First-principles data

formula & symmetry & system & method & remark & volume [Å³/atom] & lab value \\
\hline
Zn3BeSe4 & I-42m & - & DFT (r2SCAN) & - & 21.2 & - \\
Cr$_{1.25}$W$_{3.75}$Si$_{3}$ & I4/mcm, #140 & random solid solution & DFT (r2SCAN) & - & 13.9 & - \\
CdSTe (Te fraction 0.375) & P6$_{3}$mc, #186 & random solid solution & r2SCAN+rVV10 & - & 28.3 & - \\
Ba(NH3)2Br2 & R-3m & - & r2SCAN+rVV10 & - & 14.2 & - \\
Nb$_{0.5}$Ni$_{0.5}$B & Cmcm, #63 & random solid solution & DFT (r2SCAN) & The cell didn't keep the structure that is given, since its atoms lie 0.28 Å (rms) from their sites, so its values are those of a distorted form & 10.0 & - \\
2H-AgNiO2 & P63/mmc & - & r2SCAN+U & - & 11.5 & AgNiO2 (R-3m): volume 11.45 Å³/atom (diffraction) \\
Cu$_{3}$Sb$_{0.5}$As$_{0.5}$S$_{4}$ & I$\bar{4}$2m, #121 & random solid solution & DFT (r2SCAN) & - & 18.7 & - \\
Cu$_{2}$ZnSi$_{0.625}$Ge$_{0.375}$S$_{4}$ & Pmn2$_{1}$, #31 & random solid solution & DFT (r2SCAN) & - & 18.1 & - \\